{"formula": "WSr₂TeO₈", "sg": "I-4, #82", "xc": "DFT (r2SCAN)", "E_form [eV per atom]": -2.4}
{"formula": "V₃Hf₃C₄", "sg": "P3m1, #156", "xc": "DFT (PBEsol)", "E_form [eV per atom]": -0.5}
{"formula": "ordered Zn₀.₂₅Cd₀.₇₅Se", "sg": "P-43m, #215", "xc": "DFT (PBE)", "E_form [eV per atom]": -0.6}
{"formula": "AlIn₃Cu₄O₈", "sg": "P2/m, #10", "xc": "MACE-MPA-0 (machine-learned potential)", "E_form [eV per atom]": -1.5}
{"formula": "Ga4Sn3Si", "sg": "I-42m", "xc": "DFT (PBEsol)", "E_form [eV per atom]": 0.1}
{"formula": "CsCl-type AuLi", "sg": "Pm-3m, #221", "xc": "DFT (r2SCAN)", "remark": "doubtful: it includes the strain energy of another functional's geometry", "E_form [eV per atom]": -0.5}
{"formula": "In4Se3S", "sg": "P3m1", "xc": "PBE+D3", "E_form [eV per atom]": -0.6}
{"formula": "TaC", "sg": "R3m, #160", "xc": "PET-MAD-S 1.6 (machine-learned potential)", "E_form [eV per atom]": -0.2, "experimental value": "TaC (Fm-3m): formation enthalpy = -146.5 kJ/mol (298 K)"}
{"formula": "21R-SiC", "xc": "DFT (r2SCAN)", "E_form [eV per atom]": 0.5, "experimental value": "SiC (phase not stated): formation enthalpy = -65.3 kJ/mol (298 K)"}
{"formula": "Nb₂O₅", "sg": "Pbam, #55", "xc": "MACE-MPA-0 (machine-learned potential)", "E_form [eV per atom]": -2.7, "experimental value": "Nb2O5 (phase not stated): formation enthalpy = -1940 kJ/mol"}
{"formula": "AuCoZrLa", "sg": "Amm2, #38", "xc": "PW91", "E_form [eV per atom]": -0.3}
{"formula": "Fe₄CdB₄Pb", "sg": "Cmmm, #65", "xc": "DFT (PBEsol)", "remark": "doubtful: it includes the strain energy of another functional's geometry", "E_form [eV per atom]": 0.0}
{"formula": "CrTaC₂", "sg": "R-3m, #166", "xc": "DFT (PBE)", "remark": "doubtful: it includes the strain energy of another functional's geometry", "E_form [eV per atom]": -0.2}
{"formula": "Ag2Au2TeSe", "sg": "Amm2", "xc": "DFT (PBEsol)", "remark": "doubtful: it includes the strain energy of another functional's geometry", "E_form [eV per atom]": 0.1}
{"formula": "AlMo₃C₂", "sg": "P6₃/mmc, #194", "xc": "DFT (PBEsol)", "E_form [eV per atom]": -0.1}
{"formula": "Hf2TiNb2N5", "sg": "R3m", "xc": "PET-OMat-S (machine-learned potential)", "E_form [eV per atom]": -1.5}
{"formula": "TaGeSi", "sg": "Cm, #8", "xc": "PW91", "remark": "doubtful: it includes the strain energy of another functional's geometry", "E_form [eV per atom]": -0.2}
{"formula": "ordered GaP₀.₂Sb₀.₈", "sg": "P4/mmm, #123", "xc": "DFT (r2SCAN)", "E_form [eV per atom]": 0.3}
{"formula": "Ag₂CaO₂", "sg": "I4₁/amd, #141", "xc": "DFT (PBEsol)", "E_form [eV per atom]": -1.2}
{"formula": "SnSi₂GeO₈", "sg": "P-4m2, #115", "xc": "SCAN", "remark": "doubtful: it includes the strain energy of another functional's geometry", "E_form [eV per atom]": -2.2}
{"formula": "delta-AuSn", "sg": "P63/mmc", "xc": "DFT (PBE)", "E_form [eV per atom]": -0.2, "experimental value": "formation enthalpy = -30.8 kJ/mol (solution calorimetry)"}
{"formula": "ReTlS₄", "sg": "I4₁/amd, #141", "xc": "DFT (PBEsol)", "remark": "doubtful: it includes the strain energy of another functional's geometry", "E_form [eV per atom]": -0.2}
{"formula": "MnCrO₄", "sg": "Cmmm, #65", "xc": "DFT (PBE)", "E_form [eV per atom]": -1.8}
{"formula": "SnInAg₉Sb", "sg": "P4mm, #99", "xc": "r2SCAN+rVV10", "remark": "doubtful: it includes the strain energy of another functional's geometry", "E_form [eV per atom]": 0.0}